Calculated properties

We ran PET-MAD-S 1.6+D3(BJ) (machine-learned potential) on BaCaBeSb$_{2}$ [No. 36] (under 1.5 GPa) (remark: without LO-TO splitting) and found that its highest-frequency Γ mode without LO–TO splitting is 388 cm⁻¹.
When NbV$_{2}$SiC$_{4}$ [No. 156] is calculated with DFT (PBEsol) (remark: without LO-TO splitting), the highest-frequency Γ mode without LO–TO splitting is 740 cm⁻¹.
We ran DFT (PBEsol) on dimanganese antimonide [No. 129] (remark: not the ground state; without LO-TO splitting) and found that its highest-frequency Γ mode without LO–TO splitting is 266 cm⁻¹.
When In$_{2}$GaP$_{3}$ [No. 36] is calculated with DFT (PBEsol) (remark: without LO-TO splitting), the highest-frequency Γ mode without LO–TO splitting is 360 cm⁻¹.
When Cd$_{4}$SnSe$_{3}$Te$_{2}$ [No. 160] is calculated with r2SCAN meta-GGA (remark: without LO-TO splitting), the highest-frequency Γ mode without LO–TO splitting is 159 cm⁻¹.
We ran MEAM (force field) on B19 VPt [No. 51] (uniaxial strain ε = +3% along [001]) (remark: without LO-TO splitting) and found that its highest-frequency Γ mode without LO–TO splitting is 284 cm⁻¹.
In the lab, HgTe (zinc blende, F-43m) shows a highest zone-centre phonon of 116 cm⁻¹ (film, 1.5 K, resonant Raman scattering). We ran DFT (PBEsol) on mercury(II) telluride [No. 216] (uniaxial strain ∥ [111]: +2%, transverse dimensions constant) (remark: without LO-TO splitting) and found that its highest-frequency Γ mode without LO–TO splitting is 105 cm⁻¹.
We ran PET-OMat-S (machine-learned potential) on ordered Si$_{0.5}$Sn$_{0.5}$ [No. 38] (remark: without LO-TO splitting) and found that its highest-frequency Γ mode without LO–TO splitting is 372 cm⁻¹.
When TaMoIr2 [Pmmm] is calculated with DFT (PBEsol) (remark: without LO-TO splitting), the highest-frequency Γ mode without LO–TO splitting is 231 cm⁻¹.
We ran PET-OMAD-S (machine-learned potential) on BaTiTa$_{2}$O$_{8}$ [No. 164] (same cell size and shape as BaTiV$_{2}$O$_{8}$) (remark: without LO-TO splitting) and found that its highest-frequency Γ mode without LO–TO splitting is 1059 cm⁻¹.
When TiIr [No. 65] (biaxially strained by +0.75% in the (001) plane) is calculated with r2SCAN meta-GGA (remark: without LO-TO splitting), the highest-frequency Γ mode without LO–TO splitting is 298 cm⁻¹.
When AgInSn [No. 46] is calculated with vdW-DF-C09 (remark: without LO-TO splitting), the highest-frequency Γ mode without LO–TO splitting is 175 cm⁻¹.